Calculated properties

| formula | symmetry | measured | theory | calculated band-gap energy [eV] |
|---|---|---|---|---|
| LaBiOS2 | P4/nmm | band gap = 1.1 eV (layered BiS2-type, ceramic, 300 K, ultraviolet photoemission) | HSE06 | 1.24 |
| TiGeO₃ | R-3 | - | HSE06 | 1.99 |
| Cu₃S₈ | R-3 | - | PBEsol | 0.00 |
| Be2GeSe4 | I-4 | - | HSE06 | 1.83 |
| Rb3OCl | R-3c | - | HSE06 | 1.82 |
| PbGeTeO₆ | P312 | - | HSE06 with spin-orbit coupling | 3.51 |
| NbOF₃ | Imm2 | - | HSE06 | 5.25 |
| BiBr₂Cl | Pnma | - | r2SCAN+rVV10 | 2.98 |